Computed values

compound & space group & system & method & remark & result & experiment \\
\hline
ScIn$_2$Al$_2$N$_5$ & Cm & - & HSE06 & - & density 5.091 g/cc; mean nearest-neighbour distance 1.979 Å; lattice parameter a 10.93 Å; b-axis length 3.315 Å; cell parameter along the c axis 8.206 Å; lattice parameter β (conventional cell) 119.0 degrees & - \\
In$_3$GaAl$_4$N$_8$ & Pm & neutral vacancy on the N sublattice (V$_\text{N}$) (site 1 of 8), 32-atom cell, from the pure elements & MS-PBEl & doubtful: it includes the strain energy of another functional's geometry & defect formation enthalpy ΔH$_f$ 4.15 eV & - \\
RuSb & Pnma & - & PBEsol & - & formation energy -0.12 eV per atom & - \\
Zr$_4$Cu$_3$ & I4/mmm & - & MACE-MPA-0 (machine-learned potential) & - & cell volume per atom 18.4 Å³/atom & - \\
Ba$_2$PdAg$_3$Sb$_4$ & P$\bar{4}$m2 & - & OFR2 & doubtful & density of states within about 0.4 eV of the Fermi energy 0.401 states/eV per atom & - \\
VOF & P4$_1$2$_1$2 & - & HSE06 & - & maximum site-projected spin moment 1.643 μB & - \\
Fe3CoNi12 & P4/mmm & - & PBEsol & - & formation energy -0.05 eV per atom & - \\
SrCaCu2P2 & P-3m1 & (11-20) surface, 4.0 Å film & PBEsol & - & surface energy γ 1.10 J m-2 & - \\
Cu2AlBS4 & I-4 & (100) surface, 10.1 Å film & HSE06 & - & surface energy γ 1.10 J m-2 & - \\
TiW$_2$ & Fd$\bar{3}$m & vanadium incorporated on the Ti sublattice, 1 in 8 & r2SCAN & - & lattice parameter a 7.436 Å; mean dopant–neighbour distance over the 16 closest atoms 3.112 Å; per-atom volume change ΔV/V$_0$ -0.497 % & - \\
CaZn$_2$Bi$_2$ & P$\bar{3}$m1 & - & SevenNet-l3i5 (machine-learned potential) & without LO-TO splitting & maximum zone-center phonon frequency (no LO-TO splitting) 120 cm^-1 & - \\
Cu2HgI4 & P-42m & Br substituting for I, 1 in 16 & B3PW91 & doubtful & theoretical widest gap in the density of states around E$_F$ 1.714 eV & Cu2HgI4 (I-42m): band gap = 1.96 eV (film, optical measurement) \\
InI$_2$ & Pnna & - & HSE06 & - & theoretical VBM–CBM gap 2.78 eV & - \\
SrRuSb2 & P4/nmm & (100) surface, 4.4 Å film & v2-sregTM & - & electron affinity 4.05 eV & - \\
KNaZnSe$_2$ & - & (001) slab, about 8 Å thick (on the ordered crystal's own axes) & HSE06 & - & theoretical VBM–CBM gap 2.88 eV & - \\
HfGeO$_4$ & C2/c & Ag incorporated on the Hf sublattice (Ag$_\text{Hf}$), 1 in 4 & mBEEF & doubtful: it includes the strain energy of another functional's geometry & ΔE$_{sub}$ 13.97 eV & - \\